DFT results

1. GaAl2P2N (space group P3m1): PBEsol lowest optical phonon at the zone centre (negative if imaginary) 79.83 cm⁻¹
2. TaVO5 (space group C2/m): PET-MAD-S 1.6 (machine-learned potential) volume 12.9 Å³ per atom [measured: TaVO5 (Pnma): volume = 16.19 Å³/atom (diffraction)]
3. NiFe (space group Pm-3m): PBE net moment 1.73 μB per atom [measured: Fe0.5Ni0.5 (alloy, Fm-3m): saturation moment per atom = 1.56 μB (single crystal, 300 K, disordered, volume magnetization)]
4. BaCa2Sb2 (space group P-3m1): GLLB-SC theoretical band gap 2.34 eV
5. Ga5Al2P2As5 (space group R3m): GFN1-xTB (tight binding) volume 22.9 Å³ per atom
6. Nb (space group Im-3m): PBE volume 18.2 Å³ per atom [measured: volume = 18.07 Å³/atom (diffraction)]
7. tetragonal MoO2, external pressure of 5 GPa: PBE net moment 0.66 μB per atom
8. RhAl4 (space group I4/m): MACE-MPA-0 (machine-learned potential) energy of formation -0.42 eV per atom
9. cubic perovskite CsCdF3 (space group Pm-3m), +2% biaxial strain in the (111) plane: LDA (remark: doubtful) hole mass (harmonic mean over directions) 1.015 m_e
10. La2Ti2O7 (space group Cmc21): SevenNet-l3i5 (machine-learned potential) energy of formation -3.34 eV per atom
11. EuCo4Ni6Si2 (space group P4/nmm): PBE+U lattice constant a 8.262 Å, lattice constant c 4.666 Å
12. Ti3Nb3Al2C4 (space group P3m1): r2SCAN energy of formation -0.81 eV per atom
13. B2 AgF, under biaxial strain of +2% in the (001) plane: LDA (remark: doubtful) density of states within about 0.2 eV of the Fermi level 0.147 states/eV per atom
14. Bi2In2SeTe5, 2D form: HSE06 (remark: doubtful) ionization potential 5.55 eV
15. B4SbP3 (space group P-43m): GFN1-xTB (tight binding) volume 13.1 Å³ per atom
16. HfTa2NbN4 (space group Cmmm), external pressure of 6 GPa: WC density of states within about 0.2 eV of the Fermi level 0.378 states/eV per atom